Calculated properties

crystal	symmetry	functional	remark	result	experiment
La on InGaAs2(001)	-	r²SCAN with HSE06 band edges	this method failed a lab check: a barrier's change between two contacts on one III–V crystal; this method failed a lab check: a barrier's change between two nitrides or other such compounds on Si or Ge	n-SBH -0.404 eV; p-SBH 0.923 eV	-
rhodium monotelluride (10-10) [P63/mmc]/AlGaAs2(100) [P-4m2] [zincblende (110)], lattice match 3	-	r²SCAN+rVV10 with HSE06 band edges	this method failed a lab check: a barrier's change between two metals on one substrate	n-SBH 1.01 eV; p-SBH 0.743 eV	-
palladium disulfide/WSSe bilayer	-	r²SCAN+rVV10 with HSE06 band edges	-	CBM of PdS2 relative to WSSe -0.647 eV	-
barium fluoride (110) [Fm-3m] covered by strontium metaantimonate (10-11) [P-31m]	-	r²SCAN+rVV10	-	work per unit area to separate the interface into two free surfaces 0.615 J/m²; minimum atom–atom distance between film and substrate 2.00 Å; interface dipole 1.95 eV	-
gallium arsenide (111)B [F-43m] covered by lanthanum oxyselenide (0001) [P-3m1]	-	r²SCAN+rVV10	-	work per unit area to separate the interface into two free surfaces 0.934 J/m²; minimum atom–atom distance between film and substrate 1.83 Å; interface dipole -1.03 eV	-
Ca-Bi compound CaBi2	Cmcm, #63	r²SCAN+rVV10	-	average volume per atom 31 Å3/atom	volume 30.82 Å³/atom (diffraction)
indium monoselenide (0001) [P-6m2] covered by calcium orthogermanate (101) [Pnma]	-	r²SCAN+rVV10	-	work per unit area to separate the interface into two free surfaces 0.308 J/m²; minimum atom–atom distance between film and substrate 3.02 Å; interface dipole -0.441 eV	-
Hf3Al3C5(0001) [P63/mmc]/yttrium scandate (001) [Pnma]	-	r²SCAN+rVV10 with HSE06 band edges	this method failed a lab check: a barrier's change between two metals on one substrate	n-SBH 2.15 eV; p-SBH 4.15 eV	-